Calculated properties

compound & space group & system & theory & remark & mean electron effective mass [electron masses] & experiment \\
\hline
Ag3AsS4 & I-42m & - & TASK & - & 0.24 & - \\
rhombohedral MgNiSn2O6 & R3 & - & GGA-PBEsol & - & 0.27 & - \\
triclinic C14H12O8S4 & P-1 & -1% [001] uniaxial strain & r2SCAN+D4 & doubtful & 3.14 & - \\
GeHfO3 & Pm-3m & at 3 GPa & r²SCAN & - & 0.29 & - \\
monoclinic Au2HgSiSSe3 & Cm & - & r2SCAN+D3(BJ) & doubtful & 0.43 & - \\
rhombohedral CdH12TeO9 & R3 & P = 3 GPa & HSE & doubtful & 1.65 & - \\
monoclinic C3IN & P21/m & - & rev-vdW-DF2 & - & 0.78 & - \\
orthorhombic C2N2S2Se & Pnma & biaxially strained by +3.6% in the (001) plane, cell otherwise fixed & rVV10 & - & 0.83 & - \\
cubic calcium fluoride (CaF2) & Fm-3m & -1.5% biaxial strain parallel to (110) & LDA & - & 0.55 & - \\
BaSiSe3 & C2/m & - & GLLB-SC & - & 0.78 & - \\
Rb2HgSe2 & C2/m & - & r²SCAN & - & 0.38 & - \\
PbCd4S3Se2 & C2/m & - & GGA-PBEsol & doubtful: the gap is so narrow that the bands may be inverted & 0.24 & - \\
SiC2N4 & Pn-3m & +3% biaxial strain in the (001) plane, other dimensions held & vdW-DF2 & - & 0.88 & - \\
K2SrPbI6 & Fm-3m & - & MS-B86bl & - & 0.37 & - \\
hexagonal Bi2Si3O9 & P63/m & uniaxial ε_[1-100] = +2.4%, ε⊥ = 0 & GGA-PBEsol & - & 0.84 & - \\
orthorhombic HfO3 & Cmcm & biaxially strained by +1% in the (010) plane, cell otherwise fixed & MS0 & - & 0.96 & - \\
monoclinic C6H3F3 & C2/c & P = 3 GPa & r2SCAN+D3(BJ) & - & 2.58 & - \\
AuGaBrI3 & P1 & - & rVV10 & - & 0.33 & - \\
cubic Cs2LiFeCl6 & Fm-3m & - & r²SCAN & not the ground state; doubtful & 3.65 & - \\
PbZn7O8 & P3m1 & - & LAK & - & 0.63 & - \\
tetragonal K2CdTiO4 & I-4 & applied [001]–[110] shear of +1.12% & GGA-PBEsol & - & 0.67 & - \\
monoclinic magnesium tungstate & - & uniaxial ε_[100] = +1.5%, ε⊥ = 0 & mBJ & - & 3.23 & - \\
sphalerite-type cadmium selenide & - & +0.75% [111] uniaxial strain & HSE & - & 0.11 & CdSe (F-43m): electron mass = 0.119 m_e (film, doped, 10.5 nm, 4.2 K, cyclotron resonance) \\
orthorhombic Rb2PdS2 & Cmc21 & - & r²SCAN & - & 0.82 & - \\